Simulation summary

Crystal	Space group	Case	Method	Mean atomic volume [A^3/atom]	measured
trigonal Li2W3O9	P-3m1, trigonal	-	DFT (PBEsol)	12	-
Ba10InAl10Bi	Pmm2	+0.8% biaxial strain in the (001) plane	r2SCAN meta-GGA	33	-
orthorhombic CaCd2	Imma, orthorhombic	-	PET-OMat-S (machine-learned potential)	27	-
tetragonal NiCu5	P4/mmm, tetragonal	-0.5% uniaxial strain along [100]	MEAM (force field)	12	-
cubic Hg4Se3S	P-43m, cubic	-	BLYP	32	-
cubic Hf3TiN4	Pm-3m, cubic	+0.5% uniaxial strain along [111]	r2SCAN meta-GGA	11	-
monoclinic K2Ni3Se4O12	C2/m, monoclinic	-	PBE+U	16	-
hexagonal MnB2 (manganese diboride)	P6/mmm, hexagonal	-	PET-OMat-S (machine-learned potential)	8	volume = 7.93 Å³/atom (diffraction)
tetragonal BaPbSn2O6	I-42m, tetragonal	-	DFT (PBE)	14	-
trigonal Ga3NPAs	P3m1, trigonal	-	DFT (PBEsol)	18	-
monoclinic Zr2NiZnAl2	C2/m, monoclinic	-3% biaxial strain in the (001) plane	DFT (PBE)	16	-
cubic Ba3SrTe4	Pm-3m, cubic	-2% uniaxial strain along [110]	DFT-LDA	39	-